Calculated properties

Crystal; Symmetry; System; Theory; Result; experiment
cubic GaNb4Te8; F-43m, cubic; -; MACE-MPA-0 (machine-learned potential); K_0 55 GPa; -
tetragonal VRb2SeCl5; I4mm, tetragonal; on the lattice of Rb2NbSeCl5; r²SCANh; calculated E_gap 1.77 eV; -
monoclinic In4NP2As; C2, monoclinic; -; PET-OMat-S (machine-learned potential); E_f -0.09 eV per atom; -
fcc Al; -; -; SevenNet-l3i5 (machine-learned potential); atomic volume 16.5 Å³ per atom; volume = 16.41 Å³/atom (diffraction)